{"compound": "trigonal Hf2ZrSe6", "space_group": "P-31m, No. 162", "method": "HSE06@PBE", "computed smallest direct gap [eV]": 2.065}
{"compound": "trigonal Ga2AlN3", "space_group": "P3m1, No. 156", "system": "Zn_Al (site 2 of 2), 25% Zn", "method": "optB88-vdW", "computed widest gap near the Fermi level [eV]": 1.604, "computed gap between filled and empty levels [eV]": 0.000, "measured": "Ga2AlN3 (alloy, P63mc): band gap 4.09 eV (film, photoluminescence peak)"}
{"compound": "ScInAl4N6", "space_group": "Cm", "method": "PET-OMAD-S+D3(BJ) (machine-learned potential)", "transverse speed of sound in a polycrystal [km/s]": 4.402, "elastic Debye temperature [K]": 647.8}
{"compound": "trigonal TiSiC2", "space_group": "P3m1, No. 156", "system": "Ta_Ti (site 1 of 2), 1 in 8", "method": "DFT (r2SCAN)", "computed widest gap near the Fermi level [eV]": 0.925, "computed gap between filled and empty levels [eV]": 0.000}
{"compound": "monoclinic Ti6GaAl5", "space_group": "C2/m, No. 12", "system": "(001) facet, 17.8 Å film", "method": "PW91", "density of states within about 0.2 eV of the Fermi level [states/eV per atom]": 0.916}
{"compound": "hcp copper", "space_group": "P63/mmc, No. 194", "system": "(10-11) facet, 9.8 Å film", "method": "DFT (PBE)", "surface energy [J/m2]": 1.38, "measured": "Cu (Fm-3m): mean surface energy 1.78 J/m²"}
{"compound": "monoclinic SnGeSi4N8", "space_group": "Pm, No. 6", "system": "Sn_Si (q = 0) (site 1 of 4), 28-atom cell", "method": "DFT (PBEsol)", "mean outward shift of the defect site's first shell of neighbours [Å]": 0.202, "largest shift of a host atom [Å]": 0.252}
{"compound": "trigonal AgCuAl3", "space_group": "P3m1, No. 156", "method": "PET-MAD-S 1.6 (machine-learned potential)", "elastic constant C44 [GPa]": 31.58, "Poisson's ratio (Hill average)": 0.342, "longitudinal speed of sound in a polycrystal [km/s]": 5.268, "transverse speed of sound in a polycrystal [km/s]": 2.581, "elastic Debye temperature [K]": 341.2}
{"compound": "rhombohedral GeBi2Se2Te2", "space_group": "R3m, No. 160", "method": "rev-vdW-DF2", "remark": "doubtful: the gap is so narrow that the bands may be inverted", "electron effective mass [m_e]": 0.10}
{"compound": "pyrite-type copper disulfide", "system": "Se_S, 1 in 16", "method": "AM05", "density of states within about 0.4 eV of the Fermi level [states/eV per atom]": 0.495}
{"compound": "hexagonal Sc2V", "space_group": "P-6m2, No. 187", "system": "(11-20) facet, 7.0 Å film", "method": "DFT (PBEsol)", "computed band gap [eV]": 0.00}
{"compound": "purple plague (AuAl2)", "system": "(110) facet, 10.7 Å film", "method": "DFT (r2SCAN)", "remark": "doubtful", "density of states within about 0.2 eV of the Fermi level [states/eV per atom]": 0.320}